1. celestite (strontium sulfate): rVV10 volume 13.0 Å3/atom; vs measured: volume 12.83 Å³/atom (diffraction)
2. lanthanum zirconate pyrochlore: DFT-PBE volume 14.6 Å3/atom; vs measured: volume 14.26 Å³/atom (diffraction)